Simulation summary

We ran PBE on a nanosheet of ordered W0.5Mo0.5Te2 and found that its E_vac − E_CBM is 3.7 eV.
When the (110) surface of zinc-blende CdTe in F-43m (4.6 Å film) is calculated with PBEsol, the E_vac − E_CBM is 3.4 eV. Measurements on CdTe (F-43m) find an electron affinity of 4.28 eV.
When a nanosheet of Hf2 S6 Zr1 in R-3, #148 (2 monolayers) is calculated with PBE+D3(BJ), the E_vac − E_CBM is 5.3 eV.
When a nanosheet of Ge1 I2 La1 Y1 in R3m, #160 (2 monolayers) is calculated with revPBE (remark: doubtful), the E_vac − E_CBM is 4.6 eV.
When a (110) slab of ZnSe (zinc(II) selenide) (4.0 Å thick film) is calculated with PBE, the E_vac − E_CBM is 3.3 eV. Experimentally, it has an electron affinity of 4.12 eV ((110) face, photoemission ionisation energy minus band gap).
When the ordered K0.5Na0.5LiTe (110) surface in Pmma, #51 (4.6 Å thick film) is calculated with PBEsol, the E_vac − E_CBM is 1.8 eV.
When the chalcopyrite CuBS2 (110) surface (5.3 Å thick film) is calculated with revTPSS, the E_vac − E_CBM is 4.4 eV.
We ran PBEsol on the Al2 N4 Sc1 Y1 (11-20) surface in R-3m, #166 (7.8 Å thick film) and found that its E_vac − E_CBM is 2.7 eV.
When the Ge3 Si2 Sn1 (100) surface in I-4m2, #119 (H-terminated 6.1 Å slab) is calculated with PBE, the E_vac − E_CBM is 3.4 eV.
When a nanosheet of r-boron nitride in R3m, #160 (5 monolayers) is calculated with MS2 (remark: doubtful), the E_vac − E_CBM is 1.1 eV. When BN (cubic, F-43m) is measured, the electron affinity is -0.3 eV.
We ran LDA on the C2 Hf1 Si1 (11-20) surface in P3m1, #156 (8.3 Å thick film) and found that its E_vac − E_CBM is 2.9 eV.
When the ordered Ga0.6Al0.4As0.8Sb0.2 (010) surface in Imm2, #44 (8.3 Å thick film) is calculated with r2SCAN, the E_vac − E_CBM is 4.0 eV.
We ran r2SCAN on the Al3 As2 P1 (11-20) surface in P3m1, #156 (10.0 Å thick film) and found that its E_vac − E_CBM is 4.5 eV.
When the (100) surface of ZrTiO4 in Pmn21 (3.9 Å film) is calculated with HSE03, the E_vac − E_CBM is 2.9 eV.
We ran PBEsol on a (10-10) slab of ZnO (zinc(II) oxide) (thickness ≈ 11 Å, Cd substituted for the outermost Zn) and found that its E_vac − E_CBM is 4.7 eV.
When a (010) slab of Mg1 S3 Zn2 (t_film ≈ 12 Å, surface ∥ parent {110}_cubic) is calculated with r2SCAN, the E_vac − E_CBM is 2.9 eV.
When the rock salt lithium chloride (110) surface in Fm-3m, #225 (14.3 Å thick film) is calculated with PBE+D3(BJ), the E_vac − E_CBM is 1.5 eV.
When the ordered Cd0.5Hg0.5Te (11-20) surface in P3m1, #156 (6.9 Å thick film) is calculated with AM05, the E_vac − E_CBM is 3.4 eV.
When the tetragonal germanium oxide (100) surface (11.1 Å thick film) is calculated with PBEsol, the E_vac − E_CBM is 6.3 eV.
We ran PBEsol on the (11-20) surface of GaAlPSb in R3m (8.2 Å film) and found that its E_vac − E_CBM is 4.2 eV.
We ran HSE06@PBE on the neutral S_Sn defect (next to 2 S and 4 Se) in a sheet of S1 Se1 Sn1 (36 atoms/cell) and found that its E_vac − E_CBM is 5.1 eV.
When the (001) surface of YNbO4 in P2/c (7.9 Å film) is calculated with LDA, the E_vac − E_CBM is 3.8 eV.
When a sheet of orthorhombic GeS in Pnma (3 layers) is calculated with PBE0@PBE, the E_vac − E_CBM is 2.9 eV. Measurements on GeS (Pnma) find an electron affinity of 4.11 eV (photoemission ionisation energy minus band gap).
We ran TPSS on the ordered Ge0.4Si0.6 (110) surface in C2/m, #12 (H-terminated 7.7 Å slab) and found that its E_vac − E_CBM is 3.3 eV.